Computed values

Compound & Space group & Case & Method & Remark & Result & lab value \\
\hline
Al$_{6}$P$_{4}$SbAs(010) slab & Cm, No. 8 & 11.9 Å film & DFT-PBEsol & - & surface energy σ 0.97 J/m2 & - \\
Rb$_{2}$CdCl$_{4}$ & I4/mmm, No. 139 & - & PET-MAD-S 1.6 (machine-learned potential) & - & ΔE$_{f}$ -1.91 eV atom⁻¹ & - \\
CsCl-type AlFe & - & - & DFT-PBEsol & - & volume 11.6 Å3/atom & volume 12.32 Å³/atom (diffraction) \\
Nb$_{3}$WSi$_{8}$ & Immm, No. 71 & - & MACE-MPA-0 (machine-learned potential) & - & volume 14.3 Å3/atom & - \\
ecandrewsite (ZnTiO$_{3}$) & - & (0001) facet, 4.7 Å film & DFT-PBE & - & surface energy σ 0.53 J/m2 & - \\
YNbO4 & F222 & - & SevenNet-l3i5 (machine-learned potential) & - & volume 15.3 Å3/atom & YNbO4 (C2/c): volume 12.36 Å³/atom (diffraction) \\
In$_{2}$GaPAs$_{2}$(11$\bar{2}$0) slab & P3m1, No. 156 & 6.3 Å film & DFT-PBE & - & EA 4.48 eV & - \\
TiTaMo$_{2}$ & Imm2, No. 44 & - & PET-OMAD-S (machine-learned potential) & - & volume 15.9 Å3/atom & - \\
CuCrS$_{2}$ & R3m, No. 160 & - & DFT-PBEsol & - & max. atomic spin moment m$_{s}$ 2.816 μ_B & ordered moment 2.37 μB (for Cr, by neutron diffraction) \\
portlandite (CaH$_{2}$O$_{2}$) & - & - & PBE+D3(BJ) & - & volume 10.6 Å3/atom & volume 10.97 Å³/atom (298 K, diffraction) \\
GaAlN2 & P3m1 & neutral Al vacancy, 36-atom cell, from the pure elements & PBE+D3(BJ) & doubtful: it includes the strain energy of another functional's geometry & formation enthalpy 9.64 eV & - \\
CuSe(110) slab & F$\bar{4}$3m, No. 216 & 7.6 Å film & PBE+D3 & doubtful: it includes the strain energy of another functional's geometry & surface energy σ 0.72 J/m2 & - \\
rutile TiO$_{2}$(100) slab & - & 4.6 Å film & DFT-PBE & - & ionization potential 7.95 eV & TiO2 (P42/mnm): ionisation energy 7.57 eV (single crystal, (001) face, UPS work function plus XPS valence-band edge) \\
zinc blende ZnSe(110) slab & F$\bar{4}$3m, No. 216 & 14.2 Å film & DFT (LDA) & doubtful: it includes the strain energy of another functional's geometry & surface energy σ 0.51 J/m2 & surface energy 0.6 J/m² ((110) face, fracture energy, fracture experiments) \\
ZnSnO$_{3}$ & C2/m, No. 12 & - & MACE-MPA-0 (machine-learned potential) & - & volume 12.8 Å3/atom & - \\
GeSb2Se2Te2 & - & neutral Ge-on-Sb antisite (next to 6 Te) in a sheet, 28-atom cell & DFT-HSE06 & - & computed largest spacing between adjacent energy levels near the Fermi level 0.794 eV; computed E$_{gap}$ (HOMO-LUMO) 0.000 eV; total spin moment m$_{s}$ of the cell 1 μ_B; max. atomic spin moment m$_{s}$ 0.140 μ_B & - \\